Calculated properties

tetragonal LiAgAl2Te4 (space group I-4) was studied in r2SCAN+rVV10, where its magnetic moment per atom equals 0.00 μ_B/atom.

tetragonal Cd3Sb2O8 (space group I41/a) (temperature: 300) was studied in Boltzmann equation in PET-MAD, on a structure that the potential relaxed and DFT didn't, where its direction-averaged lattice thermal conductivity at 300 K from the phonon BTE with a machine-learning interatomic potential equals 1.53 W/m-K, its phonon thermal conductivity in the direction of highest conductivity at 300 K from Boltzmann transport calculations with an ML potential equals 1.56 W/m-K, its lowest directional lattice thermal conductivity at 300 K from the Boltzmann transport equation with a machine-learning interatomic potential equals 1.52 W/m-K, its κL anisotropy (max/min) at 300 K from the phonon BTE with an ML potential equals 1.03, its average isotopically pure lattice thermal conductivity at 300 K (BTE, machine-learning potential) equals 1.53 W/m-K and its avg. phonon linewidth/frequency (300 K, BTE, ML potential) equals 4.20 %.

monoclinic GaGeO2N (space group C2/m) was studied in HSE06, where its computed band-gap energy equals 3.72 eV.

tetragonal Na5Sn2Bi (space group P4/mmm) was studied in r2SCAN+rVV10, where its ΔEf equals -0.28 eV/atom.

tetragonal LiGa4As3Te2 (space group I-4m2) was studied in r2SCAN+rVV10, where its shear modulus G equals 25 GPa and its Young's modulus E equals 66 GPa.

Within r²SCAN, orthorhombic Ru4BeSi2 (space group Pnma) is found to have a ΔEf of -0.40 eV/atom.

rhombohedral TlPb2LaSnSe4S (space group R3m) was studied in HSE06 with spin-orbit coupling, where its HSE06 band gap including spin–orbit coupling equals 0.57 eV.

monoclinic LuZnF5 (space group C2/c) was studied in PBE0, of the electrons alone, at long wavelengths, where its optical birefringence equals 0.013 and its refractive index equals 1.461.

hexagonal BeTe (beryllium telluride) (space group P63mc) was studied in AMSET (r2SCAN's bands fitted to HSE06's, with spin-orbit coupling), where its relative contribution of polar optical phonons to hole scattering in the pure crystal at 300 K equals 77 %, its best-to-worst-axis S²σ ratio at 300 K from AMSET, at the hole concentration that maximises the best-axis S²σ equals 1.1, its (S²σ)_max for hole doping along the highest-PF axis (AMSET, T = 300 K) equals 20.9 μW/(cm K²), its AMSET electrical conductivity at 300 K for a hole concentration of 10¹⁹ cm⁻³ equals 205 S/cm and its hole mobility at p = 10¹⁹ cm⁻³ and 300 K (AMSET) equals 128 cm² V⁻¹ s⁻¹.

trigonal CoNi2Be3(10-12) surface (space group P-3m1) (nonmagnetic calculation) was studied in r²SCAN, where its electron work function equals 5.01 eV.

zircon-type yttrium orthoarsenate (temperature: 300) was studied in Boltzmann equation in r2SCAN, where its average κL (r2SCAN, 300 K) equals 13.4 W/m-K, its lattice thermal conductivity along the least conductive direction at 300 K (BTE, r2SCAN) equals 11.12 W/m-K, its lattice thermal conductivity anisotropy ratio κ_max/κ_min at 300 K (BTE, r2SCAN) equals 1.61, its mean relative phonon linewidth at 300 K (BTE, r2SCAN) equals 1.22 % and its Wigner coherence term as a fraction of the total lattice thermal conductivity at 300 K (r2SCAN, Boltzmann transport) equals 3.34 %.

Within r²SCAN, cubic ErGa3 (space group Pm-3m) is found to have a r2SCAN square-wire resistivity ρ (w = 8 nm, T = 300 K) of 26.5 μΩ-cm.

rhombohedral Ba4Bi2CdZnO12 (space group R-3m) was studied in G₀W₀@r2SCAN, where its G0W0 band narrowing at the Fermi level (r2SCAN starting point) equals -4 %, its occupied quasiparticle bandwidth from one-shot GW on r2SCAN equals 5.64 eV and its G0W0 quasiparticle weight at the Fermi level (r2SCAN starting point) equals 0.54.

Within r2SCAN+rVV10, cubic LiIn2S4(211) surface (space group Fd-3m) is found to have an electron work function of 6.02 eV.

rhombohedral Mg2SnTa2O9 (space group R-3c) was studied in HSE06, where its computed minimum direct band gap equals 5.46 eV, its computed band gap including spin-orbit coupling equals 5.45 eV, its ρ equals 7.03 g/cm³ and its ΔE vs. competing phases equals 62 meV per atom.

Within r2SCAN+rVV10, orthorhombic NaC4 (space group Immm) is found to have a V/N of 15.4 Å³/atom.

Within HSE06, Zn4Sn2SeS3Cl8 (space group Pm) is found to have a computed band-gap energy of 1.88 eV.

Within HSE06, orthorhombic LuBeCrO4 (space group Pnma) is found to have a computed band-gap energy of 4.29 eV.

Within r²SCAN, orthorhombic Ta3W4B2(010) surface (space group Cmmm) is found to have an E_surf of 3.51 J/m2.

Mg8TiSn7N16 (space group P1) was studied in r²SCAN, where its ΔEf equals -0.59 eV/atom.

rhombohedral TlIn7S8 (space group R3m) was studied in r2SCAN+rVV10 with independent particles and HSE06's gap, where absorption reaches 1 per μm, where its threshold energy hν for an absorption coefficient of 1 per micron equals 1.51 eV.

hexagonal K3OsN3 (space group P63/m) was studied in r²SCAN, where its ρ equals 3.61 g/cm³, its ΔE vs. competing phases equals 7 meV per atom and its cohesive energy Ec equals 3.85 eV/atom.

orthorhombic MoNiAl4 (space group F222) was studied in r²SCAN, where its magnetic moment per atom equals 0.00 μ_B/atom.

hexagonal Ba3Hf3Si2O13 (space group P-62m) was studied in HSE06, where its computed minimum direct band gap equals 6.00 eV.

rhombohedral Na2MgNb4O8 (space group R-3m) was studied in HSE06, where its V/N equals 11.3 Å³/atom.

Within r2SCAN+rVV10, rhombohedral Pt3AuIn7Sn (space group R3m) is found to have an intermediate-to-maximum principal plasma frequency ratio of 1, a solar absorptivity of a planar surface of 27 %, a visible light transmittance of a film 10 nm thick of 38 %, a LSPR quality factor −ε′/ε″ (λ = 633 nm) of 0.91, an optical reflectivity at a wavelength of 633 nm of 64 % and a variation of reflectance R with polarisation at 633 nm of 1 points.

Within r2SCAN+U, Na3MnF6 (space group P21/c) is found to have a V/N of 12.4 Å³/atom. When it is measured, the volume is 12.55 Å³/atom (diffraction).

Within HSE06, triclinic GaAl(H2S)BrCl5·H2O (space group P-1) is found to have a computed minimum direct band gap of 5.48 eV.

The (210) surface of Ta3Os (space group Pm-3n) was studied in r²SCAN, where its electron work function equals 4.30 eV.

triclinic KCN3 (space group P1) was studied in HSE06, of the electrons alone, at long wavelengths, where its optical birefringence equals 0.311 and its refractive index equals 1.521.

Mg2GeSiN4 (space group Pmn21) was studied in evGW0, where its computed band-gap energy equals 4.77 eV.

Ti4N5 (space group I4/m) (spin-orbit: if heavy) was studied in isotropic Eliashberg theory in r2SCAN, where its superconducting critical temperature Tc (isotropic Migdal–Eliashberg, r2SCAN, with any spin–orbit coupling correction) equals 13.4 K.